Simulation summary

DFT (PBE) predicts that PtNiSi (space group P3m1) has a density of electronic states g(E) within roughly 0.2 eV on either side of the Fermi level of 0.399 states/eV per atom, a polarization-averaged intraband plasma energy of 5.162 eV, a basal-plane Drude plasma energy ħω_p of 5.284 eV, a Drude plasma frequency for light polarized along c of 4.910 eV, a direction-averaged ρλ of 11.78 10⁻¹⁶ Ω m² and a basal-plane ρλ of 11.92 10⁻¹⁶ Ω m².
DFT (PBE) gives Au2GaAl3 (space group Pmmm) (under 6 GPa) a density of electronic states g(E) within roughly 0.2 eV on either side of the Fermi level of 0.376 states/eV per atom.
SCAN gives ZrMoN2 (space group R-3m) a density of electronic states g(E) within roughly 0.2 eV on either side of the Fermi level of 0.493 states/eV per atom and an average electron speed at the Fermi level of 4.963 10⁵ m/s.
PW91 gives gold (space group Im-3m) (remark: doubtful) a density of electronic states g(E) within roughly 0.2 eV on either side of the Fermi level of 0.281 states/eV per atom.
DFT (PBEsol) predicts that fluorite-type CoSi2 (space group Fm-3m) has a density of electronic states g(E) within roughly 0.2 eV on either side of the Fermi level of 0.339 states/eV per atom and an average electron speed at the Fermi level of 7.517 10⁵ m/s.
r2SCAN meta-GGA gives rock-salt NbC (space group Fm-3m) a density of electronic states g(E) within roughly 0.2 eV on either side of the Fermi level of 0.356 states/eV per atom and an average electron speed at the Fermi level of 8.420 10⁵ m/s.
DFT-LDA gives B2 TiCo (space group Pm-3m) a density of electronic states g(E) within roughly 0.2 eV on either side of the Fermi level of 1.331 states/eV per atom, an average electron speed at the Fermi level of 3.236 10⁵ m/s and a largest on-site spin moment of 0.000 μB.
WC gives Sc3GaB (space group Pm-3m) (at 6 GPa) a density of electronic states g(E) within roughly 0.2 eV on either side of the Fermi level of 1.173 states/eV per atom.
r2SCAN meta-GGA predicts that FeCoPt2B4 (space group Pm) (ε_biax = +1.6% in the (100) plane) (remark: doubtful: the average over energy may be far from the value at the Fermi level itself, and can even change the other way) has a density of electronic states g(E) within roughly 0.2 eV on either side of the Fermi level of 0.236 states/eV per atom.
r2SCAN meta-GGA gives MoSi3C4 (space group P3m1) (shear strain of +2.25% between the [11-20] and [1-100] directions) a density of electronic states g(E) within roughly 0.2 eV on either side of the Fermi level of 0.232 states/eV per atom, a strain energy of 2.118 meV atom⁻¹ and a tangential stress of 2.924 GPa.
RPBE gives cobalt (space group Fm-3m) a density of electronic states g(E) within roughly 0.2 eV on either side of the Fermi level of 1.189 states/eV per atom, an average electron speed at the Fermi level of 3.710 10⁵ m/s, a spin polarisation near the Fermi level of -73.89 %, a VRH shear modulus G of 93.23 GPa, an E_VRH of 239.9 GPa and a stiffness matrix element C11 of 262.1 GPa. As measured, it has a Young's modulus of 199.7 GPa (β (fcc), 298 K) and a C11 of 225 GPa (298 K). As measured, Co (P63/mmc) has a shear modulus of 76.5 GPa.
DFT (PBE) predicts that MoCo2Al (space group Fm-3m) has a density of electronic states g(E) within roughly 0.2 eV on either side of the Fermi level of 0.855 states/eV per atom, an average electron speed at the Fermi level of 2.491 10⁵ m/s, a spin polarisation near the Fermi level of 31.34 % and a largest on-site spin moment of 1.149 μB.
DFT (PBEsol) predicts that an isolated sheet of tantalum ditelluride has a density of electronic states g(E) within roughly 0.2 eV on either side of the Fermi level of 0.680 states/eV per atom and an average two-dimensional elastic modulus E2D of 61.22 N/m.
DFT (PBE) gives Fe2Co4PbSi (space group R-3m) (ε_biax = -1% in the (0001) plane) a density of electronic states g(E) within roughly 0.2 eV on either side of the Fermi level of 0.607 states/eV per atom, a spin polarisation near the Fermi level of -21.49 %, a largest on-site spin moment of 2.709 μB, a strain energy of 1.939 meV atom⁻¹ and a mean in-plane normal stress in the tension-positive convention of -2.418 GPa.
rev-vdW-DF2 gives HfTiTe4 (space group P-3m1) a density of electronic states g(E) within roughly 0.2 eV on either side of the Fermi level of 0.389 states/eV per atom.
DFT-LDA predicts that Na2Au (space group I4/mcm) has a density of electronic states g(E) within roughly 0.2 eV on either side of the Fermi level of 0.307 states/eV per atom.